First-principles data

- zinc-blende GaSb (F-43m), +1% biaxial strain in the (001) plane: DFT-PBEsol density 5.511 g/cm³, mean distance to the nearest neighbour 2.656 Å, shortest distance from Ga to its first shell of neighbours 2.656 Å, longest distance from Ga to its first shell of neighbours 2.656 Å, strain normal to the (001) plane -0.919 %; vs expt.: unstrained GaSb (F-43m): density 5.6 g/cm³ (solid at its melting point)
- AgGd2Ge2 (#127): DFT-PBE density 8.370 g/cm³, mean distance to the nearest neighbour 2.784 Å, lattice constant a 7.225 Å, lattice constant c 4.314 Å, mean distance from the Gd site to its 15 nearest neighbours 3.377 Å
- PtAu (#221): DFT-r2SCAN density 19.79 g/cm³, mean distance to the nearest neighbour 2.775 Å, lattice constant a 3.204 Å, shortest distance from Au to another atom 2.775 Å
- Y2Ga2AlN5 (#166): DFT-PBEsol density 6.178 g/cm³, mean distance to the nearest neighbour 2.198 Å, lattice constant a 3.187 Å, lattice constant c 37.98 Å, mean distance from the Y site to its 6 nearest neighbours 2.330 Å
- ScCo3B2 (#191): DFT-PBEsol density 6.789 g/cm³, mean distance to the nearest neighbour 2.154 Å, lattice constant a 4.840 Å, lattice constant c 2.935 Å, mean distance from the Sc site to its 20 nearest neighbours 2.830 Å; vs expt.: a = 4.889, c = 2.977 Å (diffraction)
- N-phase NaNbO3: DFT-PBEsol density 4.566 g/cm³, mean distance to the nearest neighbour 1.998 Å, lattice constant a 5.490 Å, lattice constant c 13.70 Å, mean distance from the Na site to its 6 nearest neighbours 2.479 Å; vs expt.: a = 5.486, c = 13.73 Å (84 K, diffraction); NaNbO3 (natroniobite): density 4.4 g/cm³ (natural mineral)
- CuSn2ZnO4 (#129): PBE+D3(BJ) density 6.126 g/cm³, mean distance to the nearest neighbour 2.049 Å, lattice constant a 3.848 Å, lattice constant c 15.76 Å, mean distance from the Cu site to its 4 nearest neighbours 1.960 Å
- ordered Rb0.5Na0.5PbI3 (#123): DFT (LDA) density 4.594 g/cm³, mean distance to the nearest neighbour 3.322 Å, lattice constant a 6.145 Å, lattice constant c 12.29 Å, mean distance from the I site to its 2 nearest neighbours 3.073 Å
- NbMoSe2S2 (P3m1), P3m1 order with 20% unlike pairs: PBE+D3(BJ) density 5.947 g/cm³, mean distance to the nearest neighbour 2.485 Å, lattice constant a 3.288 Å, lattice constant c 24.50 Å
- ScBi2FeO6 (R3): DFT-PBE density 7.520 g/cm³, mean distance to the nearest neighbour 2.071 Å, lattice constant a 5.712 Å, lattice constant c 14.41 Å, mean distance from the Sc site to its 6 nearest neighbours 2.140 Å
- SrPbTi2O6 (#31): DFT-PBE density 6.552 g/cm³, mean distance to the nearest neighbour 2.110 Å, lattice constant a 7.893 Å, lattice constant b 5.585 Å, lattice constant c 5.594 Å, mean distance from the Ti site to its 6 nearest neighbours 1.979 Å
- PbGe2C (#156): rev-vdW-DF2 density 7.518 g/cm³, mean distance to the nearest neighbour 2.215 Å, lattice constant a 3.243 Å, lattice constant c 8.841 Å, mean distance from the Pb site to its first shell of neighbours 2.896 Å
- Lu2MgSnO6 (#123): DFT-PBEsol density 8.304 g/cm³, mean distance to the nearest neighbour 2.047 Å, lattice constant a 3.859 Å, lattice constant c 7.911 Å, mean distance from the Lu site to its 12 nearest neighbours 2.766 Å
- Zr4CdGeC2 (#187): DFT-PBE density 6.817 g/cm³, mean distance to the nearest neighbour 2.486 Å, lattice constant a 3.333 Å, lattice constant c 14.53 Å, mean distance from the Cd site to its 12 nearest neighbours 3.270 Å
- YAlSi (#63): DFT-PBEsol density 4.157 g/cm³, mean distance to the nearest neighbour 2.726 Å, lattice constant a 3.980 Å, lattice constant b 10.19 Å, lattice constant c 5.672 Å, mean distance from the Si site to its 9 nearest neighbours 2.817 Å; vs expt.: a = 3.995, b = 10.298, c = 5.708 Å (diffraction, on the paper's own axes)
- WRhCd2 (Fm-3m): DFT-PBE density 12.20 g/cm³, mean distance to the nearest neighbour 2.828 Å, lattice constant a 6.531 Å, mean distance from the W site to its 8 nearest neighbours 2.828 Å